{"formula": "tetragonal Li4O5Se", "sg": "I4/m", "xc": "AFQMC on cohesion (against r2SCAN)", "ΔE_coh (AFQMC − DFT) [eV atom⁻¹]": 0.03}
{"formula": "MnGe", "sg": "P63/mmc", "xc": "DFT-r2SCAN", "density ρ [g/cm3]": 6.51, "atomization energy per atom [eV atom⁻¹]": 3.68, "N(E_F) [per eV per atom]": 0.267}
{"formula": "hexagonal CrHfMn3Ti", "sg": "P6_3mc", "xc": "PBEsol+DMFT at 600 K with a fixed double counting, paramagnetic", "theoretical paramagnetic-phase band gap from dynamical mean-field theory [eV]": 0.0, "DMFT mass renormalization": 1.84, "γ_DMFT per f.u. [mJ/(mol K²)]": 42.3, "largest equal-time local moment along one axis in DMFT [μB]": 2.30, "largest dynamically screened local magnetic moment along a single axis in the paramagnetic phase (DMFT) [μB]": 0.95}
{"formula": "monoclinic B4Co3Mn", "sg": "Pm", "xc": "DFT-r2SCAN", "magnetic moment per atom [Bohr magnetons per atom]": 0.28, "observed": "Co0.75Mn0.25B (alloy, Pnma): saturation moment per atom 0.2646 μB (VSM)"}